vacancy-ordered double perovskite rubidium hexachloroplatinate by DFT-PBEsol → formation energy from the elements -1.31 eV/atom; vs measured: formation enthalpy = -1245.6 kJ/mol, or -1.4344 eV/atom (298 K)
TiSiC$_2$ (#115) by DFT-PBEsol → formation energy from the elements -0.05 eV/atom
HfWTiC (#187) by DFT-PBEsol → formation energy from the elements -0.30 eV/atom
Al$_2$CuRu (#123) by DFT-PBE → formation energy from the elements -0.51 eV/atom
SnSi$_2$ (#141) by DFT-PBEsol → formation energy from the elements 0.20 eV/atom
rock-salt CdS (Fm-3m) by DFT (LDA) → formation energy from the elements -0.60 eV/atom; vs measured: CdS (P63mc): formation enthalpy = -161.9 kJ/mol (single crystal, 298 K)
NbTaC$_2$ (#187) by DFT-PBE → formation energy from the elements -0.48 eV/atom
Li$_4$HCl$_3$ (#221) by DFT-PBEsol → formation energy from the elements -1.45 eV/atom
MoTiC (#160) by DFT-r2SCAN → formation energy from the elements -0.48 eV/atom
Al$_2$SrGe$_2$ (#164) by MACE-MPA-0 (machine-learned potential) → formation energy from the elements -0.39 eV/atom
LaH3 (Fm-3m) by PET-OMat-S (machine-learned potential) → formation energy from the elements -0.61 eV/atom
CsCl-type rhodium aluminide by PET-OMat-S (machine-learned potential) → formation energy from the elements -1.09 eV/atom; vs measured: formation enthalpy = -212.7 kJ/mol (powder, direct synthesis calorimetry)
In$_2$GaP$_3$ (#156) by PET-MAD-S 1.6 (machine-learned potential) → formation energy from the elements -0.39 eV/atom
rock-salt magnesium selenide (#225) by MACE-MPA-0 (machine-learned potential) → formation energy from the elements -1.25 eV/atom; vs measured: formation enthalpy = -272 kJ/mol, or -1.41 eV/atom (NaCl type (B1), 298 K)
InBP2 (R3m) by DFT (LDA) → formation energy from the elements 0.13 eV/atom
TiTaC$_2$ (#160) by DFT-PBEsol → formation energy from the elements -0.14 eV/atom
Be$_2$MgP$_2$ (#164) by DFT-r2SCAN → formation energy from the elements -0.57 eV/atom
Rh$_2$CaSi$_2$ (#139) by DFT-PBEsol → formation energy from the elements -1.02 eV/atom
CaCu5-type YCu5 (P6/mmm) by DFT-PBEsol → formation energy from the elements -0.19 eV/atom
AlWCN (P3m1) by DFT-PBE → formation energy from the elements -0.24 eV/atom
Ru$_2$TaTi (#123) by DFT-PBEsol → formation energy from the elements -0.53 eV/atom
Cd$_2$TeS (#8) by DFT-PBEsol → formation energy from the elements -0.46 eV/atom
AlIrRhTi (#99) by DFT-PBEsol → formation energy from the elements -0.90 eV/atom
AlYN$_2$ (#129) by SCAN (remark: doubtful: it includes the strain energy of another functional's geometry) → formation energy from the elements -1.50 eV/atom
osmium diphosphide (#71) by DFT (LDA) (remark: doubtful: it includes the strain energy of another functional's geometry) → formation energy from the elements -0.16 eV/atom; vs measured: OsP2 (Pnnm): formation enthalpy = -31.5 kcal/mol (298 K)
Al$_4$CuPt (#97) by PET-OMAD-S (machine-learned potential) → formation energy from the elements -0.45 eV/atom
WZrSi$_2$ (#187) by DFT-r2SCAN → formation energy from the elements -0.21 eV/atom
MoReTaP$_3$ (#174) by DFT-r2SCAN → formation energy from the elements -0.66 eV/atom
ZrTaC$_2$ (#123) by DFT-PBEsol → formation energy from the elements -0.82 eV/atom
NbTi (#221) by PBEsol+SOC → formation energy from the elements 0.07 eV/atom
Cd$_2$MgSe$_3$ (#156) by SCAN → formation energy from the elements -0.94 eV/atom
CrB-type niobium monoboride by DFT-r2SCAN → formation energy from the elements -0.85 eV/atom